Simulation summary

[HSE06] Al4Si4C7 [R-3m]: calculated Eg = 1.64 eV
[HSE06] Fe2O3 [I2_12_12_1]: calculated Eg = 2.48 eV [experimental value: Fe2O3 (hematite (corundum type), R-3c): band gap = 2.0 eV (literature experiment)]
[r²SCANh] CaCl2 [Fm-3m]: calculated Eg = 6.15 eV [experimental value: CaCl2 (Pnnm): band gap = 10.5 eV (single crystal, XPS and quantum yield)]
[HSE06] DyK3F6 [Fm-3m] (remark: 4f levels left out): calculated Eg = 7.93 eV
[r2SCAN] Lu2Fe3CoSi4 [C222]: calculated Eg = 0.00 eV
[r²SCAN+rVV10] Sn3HfO5 [P2_1/c]: calculated Eg = 0.49 eV
[HSE06] Mn2SrAs2 [P-3m1]: calculated Eg = 0.98 eV
[HSE06] Sr3MgAs6O18I2 [R3]: calculated Eg = 3.65 eV
[r²SCAN+U] Fe21NaO32 [C2]: calculated Eg = 1.89 eV
[HSE06] TcSnBa2O6 [P4/mmm]: calculated Eg = 1.73 eV
[HSEsol] AgBaAs [P6_3/mmc]: calculated Eg = 0.67 eV
[HSE06+D3] Cr2SnTe5 [P21/m]: calculated Eg = 0.00 eV
[HSE06] low clinoenstatite MgSiO3: calculated Eg = 6.76 eV [experimental value: MgSiO3 (enstatite, Pbca): band gap = 8.8 eV (300 K, normal-incidence specular reflectance)]
[HSE06+D3] Bi3SbTe6 [C2/m]: calculated Eg = 0.51 eV
[r2SCAN] Y2La3Si5 [P6_3/mmc]: calculated Eg = 0.00 eV
[r²SCAN+rVV10] Sc2Te3 [P-31m]: calculated Eg = 0.49 eV